First-principles data

Task: estimate the HSE06 hybrid DFT result for monoclinic palladium diphosphide in C2/c, no. 15.
Answer: calculated minimum direct band gap 0.77 eV

Q: What does HSE06 hybrid DFT give for monoclinic Tl$_5$O$_2$I in P2$_1$/m, no. 11?
A: The calculated minimum direct band gap is 1.52 eV.

Task: estimate the HSE06 hybrid DFT result for hexagonal AgHg$_2$O$_2$Cl in P6$_2$22, no. 180.
Answer: calculated minimum direct band gap 1.58 eV

Q: What does GGA-PBE give for monoclinic Li$_3$GeBO$_5$ in P2$_1$, no. 4?
A: The calculated minimum direct band gap is 4.37 eV.

Task: estimate the HSE06 hybrid DFT result for rhombohedral CsRbIn$_2$F$_6$ in R3, no. 146.
Answer: calculated minimum direct band gap 4.43 eV

Q: What does r2SCAN+D4 give for monoclinic chlorothiodithiazyl chloride in P2$_1$, no. 4?
A: The calculated minimum direct band gap is 1.67 eV.

Task: estimate the HSE06 hybrid DFT result for RbRhF4 in I4/mcm.
Answer: calculated minimum direct band gap 2.75 eV

Q: What does HSE06 hybrid DFT give for cubic In$_3$TaS$_4$ in I-43m, no. 217?
A: The calculated minimum direct band gap is 2.76 eV.

Q: What does r2SCAN+rVV10 give for In2TeSe2 in P61?
A: The calculated minimum direct band gap is 1.47 eV.

Q: What does r2SCAN+U give for monoclinic BaNiSi$_2$O$_6$ in C2/c, no. 15?
A: The calculated minimum direct band gap is 4.17 eV.

Task: estimate the r2SCAN+U result for rhombohedral CuNiF$_6$ in R32, no. 155.
Answer: calculated minimum direct band gap 0.63 eV

Q: What does HSE06 hybrid DFT give for tetragonal Mg$_2$RhH$_5$ in P4/nmm, no. 129?
A: The calculated minimum direct band gap is 2.52 eV.

Q: What does HSE06 hybrid DFT give for chalcopyrite LiInSe2 in I-42d?
A: The calculated minimum direct band gap is 2.58 eV, the theoretical density is 4.41 g/cm^3 and the energy relative to the most stable decomposition products is -85 meV atom⁻¹.
In the lab, LiInSe2 (Pna21) shows a band gap of 2.85 eV. In the lab, LiInSe2 (orthorhombic, Pna21) shows a density of 4.47 g/cm³.

Q: What does GGA-PBE give for MnTiF6 in R-3?
A: The calculated minimum direct band gap is 1.55 eV.

Q: What does HSE06 hybrid DFT give for SrLu2O2F4 in P-3m1?
A: The calculated minimum direct band gap is 6.92 eV.

Task: estimate the HSE06 hybrid DFT result for rhombohedral AgRhSe$_2$ in R3m, no. 160.
Answer: calculated minimum direct band gap 1.37 eV

Q: What does HSE06 hybrid DFT give for monoclinic LiCuNbBr$_7$ in C2/m, no. 12?
A: The calculated minimum direct band gap is 1.20 eV.

Task: estimate the HSE06 hybrid DFT result for CaLa2PtO6 in P21/c.
Answer: calculated minimum direct band gap 4.12 eV

Q: What does r2SCAN meta-GGA give for monoclinic RbCr$_2$F$_6$ in C2, no. 5?
A: The calculated minimum direct band gap is 0.42 eV.

Q: What does r2SCAN meta-GGA give for monoclinic BiCdO$_2$Br in C2/m, no. 12?
A: The calculated minimum direct band gap is 2.73 eV.

Task: estimate the HSE06 hybrid DFT result for RbTiCl3 in P63/mmc.
Answer: calculated minimum direct band gap 2.56 eV

Q: What does r2SCAN meta-GGA give for orthorhombic Na$_2$AuSb in Cmcm, no. 63?
A: The calculated minimum direct band gap is 0.59 eV.

Task: estimate the r2SCAN+rVV10 result for GdClF in R3m.
Answer: calculated minimum direct band gap 2.12 eV

Q: What does HSE06 hybrid DFT give for Li2O in Fm-3m?
A: The calculated minimum direct band gap is 7.16 eV.

Task: estimate the GGA-PBE result for monoclinic Mg$_2$Sb$_2$O$_5$ in C2/c, no. 15.
Answer: calculated minimum direct band gap 3.54 eV

Q: What does HSE06 hybrid DFT give for LaBiO3 in Pnma?
A: The calculated minimum direct band gap is 3.59 eV.

Q: What does r2SCAN+rVV10 give for tetragonal CsAuBr3 perovskite in I4/mmm?
A: The calculated minimum direct band gap is 0.46 eV.
In experiments on it, the band gap is 1.6 eV.

Task: estimate the r2SCANh result for thallium indium sulfide-III.
Answer: calculated minimum direct band gap 2.22 eV, theoretical density 6.62 g/cm^3 and energy relative to the most stable decomposition products -17 meV atom⁻¹
As measured, TlInS2 (layered, C2/c) has a smallest direct gap of 2.58 eV (10 K, absorption and reflection spectroscopy).

Task: estimate the HSE06 hybrid DFT result for ZnP4 in P41212.
Answer: calculated minimum direct band gap 1.59 eV

Q: What does r2SCAN meta-GGA give for monoclinic LiAgO$_2$ in C2/m, no. 12?
A: The calculated minimum direct band gap is 1.23 eV.

Q: What does HSE06 hybrid DFT give for NaTl3W2O8 in P-3m1?
A: The calculated minimum direct band gap is 4.83 eV.

Task: estimate the HSE06 hybrid DFT result for tetragonal Li$_2$BaSb$_2$ in I4/mmm, no. 139.
Answer: calculated minimum direct band gap 0.83 eV